Bi6CoO8(SO4)2 (C2): calculated and measured properties

Volume: calculated: r²SCAN+U 14.5 Å³/atom | lab: 14.26 Å³/atom (293 K, diffraction)